| Formula | Space group | Case | Method | Result | experiment |
|---|---|---|---|---|---|
| Pt7Cu | Fm-3m | at 10 GPa | PET-OMAD-S (machine-learned potential) | V/N 14.1 Å^3/atom | Pt7Cu (Fm-3m) at ambient pressure: volume = 14.77 Å³/atom (diffraction) |
| CoBiO3 | Pm-3m | - | HSE06 | calculated minimum vertical band gap 2.641 eV; largest on-site spin moment 0.002 Bohr magnetons | CoBiO3 (tetragonal, P4mm): ordered moment = 2.93 μB (for Co, 300 K) |
| pyrite-type PbO2 | Pa-3 | - | AM05 | bulk elastic modulus 146 GPa | PbO2 (P42/mnm): bulk modulus = 170 GPa |
| α-KrF2 | I4/mmm | at 2 GPa | r2SCAN+D3(BJ) | lowest zone-centre optic mode frequency (negative when imaginary) 168.0 cm^-1 | - |